With GW (G0W0@PBE), we obtain for YNbO<sub>4</sub> in Cmmm, orthorhombic (under 2.5 GPa pressure) a theoretical lowest direct band-gap energy E<sub>dir</sub> of 3.686 eV. In the lab, YNbO4 (monoclinic fergusonite, C2/c) at ambient pressure shows a band gap of 4.56 eV (powder, 300 K, diffuse reflectance).

Calculations on MgGeO2 in P4/nmm with r2SCAN+rVV10 yield a theoretical lowest direct band-gap energy E<sub>dir</sub> of 1.049 eV.

Calculations on IrRh<sub>2</sub> in P-3m1, trigonal (biaxially strained by -0.8% in the (0001) plane) with PW91 yield a DOS within ~0.2 eV of E<sub>F</sub> of 1.206 states/eV per atom.

With DFT-PBE, we obtain for AgBiGe2P4 in I-4 (+2% biaxial strain in the (001) plane) a strain perpendicular to the (001) plane of -3.488 %.